{"formula": "B2 MnNi", "sg": "Pm-3m", "xc": "PBEsol", "net magnetic moment μ [Bohr magnetons per atom]": 2.15}
{"formula": "tetragonal tungsten rhenium oxide WReO6", "sg": "P4/mmm, tetragonal", "case": "+1.5% isotropic strain within the (110) plane", "xc": "PET-MAD-S 1.6 (machine-learned potential)", "cell volume per atom [Å³/atom]": 13.7}
{"formula": "monoclinic In2GeSnO7", "sg": "Cm, monoclinic", "xc": "MACE-MPA-0 (machine-learned potential)", "isotropic shear modulus μ (Hill approximation) [GPa]": 41.17, "modulus of elasticity (Hill average) [GPa]": 108.4, "Poisson's ratio from the Hill-averaged bulk and shear moduli": 0.316, "isotropic aggregate V_P [km/s]": 5.222, "transverse sound velocity v_t of the polycrystalline aggregate [km/s]": 2.708, "elastic Debye temperature θ_D [K]": 371.5}
{"formula": "tetragonal Ga2NAs", "sg": "P-4m2, tetragonal", "xc": "PBEsol+D3(BJ)", "remark": "doubtful: it includes the strain energy of another functional's geometry", "structural energy difference relative to the Pmn21 form [meV/atom]": 110.1}
{"formula": "rock-salt titanium mononitride", "sg": "Fm-3m, cubic", "case": "under uniaxial strain of -0.8% in the [001] direction", "xc": "PBE", "cell volume per atom [Å³/atom]": 9.5, "experiment": "unstrained TiN (Fm-3m): volume 9.49 Å³/atom (diffraction)"}
{"formula": "rhombohedral copper niobium oxide CuNbO3", "sg": "R-3c, rhombohedral", "case": "-2% isotropic strain within the (0001) plane", "xc": "PBE", "cell volume per atom [Å³/atom]": 11.1, "experiment": "unstrained CuNbO3 (C2/m): volume 13.54 Å³/atom (diffraction)"}
{"formula": "monoclinic WSi3O8", "sg": "C2, monoclinic", "case": "under uniaxial strain of +1% in the [001] direction", "xc": "PET-OMAD-S (machine-learned potential)", "cell volume per atom [Å³/atom]": 16.4}
{"formula": "rhombohedral magnesium zinc oxide MgZnO2", "sg": "R-3m, rhombohedral", "case": "-1% isotropic strain within the (0001) plane", "xc": "rigid-ion Morse (force field)", "minimum optical phonon frequency ω_min at the Γ point (imaginary modes negative) [cm⁻¹]": 203.3}